First-principles data

Formula & Space group & Case & Method & Remark & Result & experiment \\
\hline
Cr2ScGe2 & I4/mmm & -1.5% biaxial strain in the (001) plane, other dimensions held & SOGGA & - & electronic DOS in a window of about ±0.2 eV centered on the Fermi energy 0.535 states/eV per atom; highest spin moment of any atom 1.773 μ_B; strain energy per atom 6.084 meV/atom; average in-plane stress (tensile positive) -3.891 GPa & - \\
Sr2Bi2O2Se3 & C2/m & at 2 GPa & r²SCAN & - & cell volume per atom 24 Å3/atom & Sr2Bi2O2Se3 (P21/c) at ambient pressure: volume = 24.33 Å³/atom (295 K, diffraction) \\
In2Rh4HfSi & P4/mmm & +2% biaxial strain in the (001) plane & HSE & doubtful & strain energy per atom 10.03 meV/atom & - \\
MnN & I4/mmm & - & RPA@PBEsol & doubtful: it includes the strain energy of another functional's geometry & heat of formation -0.2 eV per atom & - \\
MoTi2C2 & P-6m2 & - & WC & - & electronic DOS in a window of about ±0.2 eV centered on the Fermi energy 0.440 states/eV per atom & - \\
Rh4Sb4SeS3 & R3 & - & HSE & - & cell volume per atom 19 Å3/atom & - \\
AlKSeS & P1 & - & GGA-PBEsol & - & conduction-band effective mass 0.29 m₀ & - \\
Pt6IrFe & I4/mmm & - & PET-OMat-S (machine-learned potential) & - & bulk modulus K 169 GPa & - \\
W2Si3 & C2/m & - & GGA-PBEsol & - & cell volume per atom 15 Å3/atom & - \\
Ga2ZnPo4 & Ama2 & - & PET-MAD-S 1.6 (machine-learned potential) & - & transverse acoustic velocity vT in polycrystalline form 1.496 km s⁻¹; Debye temperature (elastic) 154.4 K & - \\
Si2GeC3 & Cm & Cm order with 36% unlike pairs & GFN1-xTB (tight binding) & doubtful: it includes the strain energy of another functional's geometry & ΔE relative to the Cm ordered structure (50% unlike pairs) 5.726 meV/atom & - \\
AlLaS3 & R-3c & -3% uniaxial strain along [1-100] & r²SCAN & - & strain energy per atom 4.703 meV/atom; uniaxial stress (tension positive) -2.616 GPa & - \\